hybrid DFT (HSE06) run on Gd2S3-type yttria, at 5 GPa finished: maximum distance from O to its first-shell neighbors = 2.611 Å, relative volume variation = -3.028 %
DFT (r2SCAN) run on Ta6CrOsRu4 [Immm] finished: atomic volume = 15.5 Å³ per atom
HSE12s run on orthorhombic NiAgCuAl [Pmmm] finished: computed E_g = 0.00 eV
N12 run on tetragonal MgZr3N4 [I4/mmm] finished: computed E_g = 0.00 eV
DFT (r2SCAN) run on hexagonal SrNiCuSi [P63mc], +0.8% uniaxial strain along [11-20] finished: computed E_g = 0.00 eV
TPSS run on monoclinic Ru6Al4SiGe [C2/m] finished: atomic volume = 13.2 Å³ per atom
PET-MAD-S 1.6 (machine-learned potential) run on tetragonal Nb2MoAu2 [I4/mmm] finished: c44 = 40.33 GPa, VRH Poisson's ratio = 0.373, longitudinal wave velocity of the polycrystalline aggregate = 4.176 km s⁻¹, transverse wave speed c_T in a polycrystalline solid = 1.877 km s⁻¹, Θ_D (elastic) = 244.3 K
DFT (r2SCAN) run on tetragonal La4Ag3Au [P4/mmm], at 4 GPa finished: unit cell dimension a = 3.733 Å, lattice constant c = 14.88 Å, density = 8.621 g/cm^3, mean nearest-neighbour distance = 3.212 Å, shortest bond length from Au to its first coordination sphere = 3.197 Å, maximum distance from Au to its first-shell neighbors = 3.197 Å
DFT (r2SCAN) run on orthorhombic Hg4CdSe4Te [Imm2] finished: computed E_g = 0.00 eV
MS1 run on tetragonal ZrPd2Cu [I4/mmm], -4.5% biaxial strain in the (110) plane, other dimensions held finished: electronic DOS in a window of about ±0.2 eV centered on the Fermi energy = 0.349 states/eV per atom, average electron speed at the Fermi level = 5.597 10⁵ m/s
DFT (r2SCAN) run on monoclinic ordered Sn0.2Si0.8C [Cm] finished: computed E_g = 1.35 eV
hybrid DFT (HSE06) run on tetragonal Ba2VInAl2S8 [P-42m] finished: atomic volume = 27.2 Å³ per atom
vdW-DF-C09 run on tetragonal Nb3Al2 [P4/mbm] finished: electronic DOS in a window of about ±0.2 eV centered on the Fermi energy = 0.415 states/eV per atom
DFT (r2SCAN) run on Ir2NiCuAl6 [Amm2], at 2.5 GPa finished: computed E_g = 0.00 eV
DFT-PBEsol run on TiIr2Al5 [I4/mmm] finished: min. optical phonon freq. at Γ (imag. as negative) = 109.6 cm-1
r2SCAN+rVV10 run on SrPdIrAl5 [Imm2] finished: atomic volume = 18.8 Å³ per atom
hybrid DFT (HSE06) run on hexagonal Ru3Ge [P63/mmc], on the lattice of Fe3Ge finished: electronic DOS in a window of about ±0.2 eV centered on the Fermi energy = 1.105 states/eV per atom
DFT-PBEsol run on orthorhombic TaNbV2Cr2 [Imm2] finished: computed E_g = 0.00 eV
DFT-PBEsol run on monoclinic HfZrTi2Si8 [Pm], +0.8% biaxial strain in the (100) plane finished: electronic DOS in a window of about ±0.4 eV centered on the Fermi energy = 0.286 states/eV per atom, energy relative to the unstrained structure = 1.450 meV atom⁻¹, mean in-plane stress σ_∥ (positive = tensile) = 2.058 GPa
rVV10 run on monoclinic XeC2O4F2 [C2/m], at 6 GPa (remark: doubtful) finished: hole effective mass m_h* harmonically averaged over directions = 2.626 m_e
DFT-PBEsol run on cubic boron nitride [F-43m], +2% biaxial strain in the (111) plane, other dimensions held (remark: without LO-TO splitting) finished: highest-frequency Γ mode without LO–TO splitting = 1035 cm-1 [observed: unstrained BN (zinc blende (cubic), F-43m): highest zone-centre phonon = 1056 cm⁻¹ (Raman scattering)]
DFT (r2SCAN) run on ScCr2Ge2 [I4/mmm] finished: unit cell dimension a = 3.909 Å, lattice constant c = 11.02 Å, density = 5.806 g/cm^3, mean nearest-neighbour distance = 2.557 Å, shortest bond length from Sc to its first coordination sphere = 3.011 Å, maximum distance from Sc to its first-shell neighbors = 3.377 Å
DFT-PBEsol run on rutile molybdenum dioxide, -1.5% biaxial strain in the (110) plane finished: computed E_g = 0.00 eV
HSE12s run on Rh7Li [Fm-3m] finished: VRH Poisson's ratio = 0.256, longitudinal wave velocity of the polycrystalline aggregate = 6.268 km s⁻¹, transverse wave speed c_T in a polycrystalline solid = 3.587 km s⁻¹, Θ_D (elastic) = 503.4 K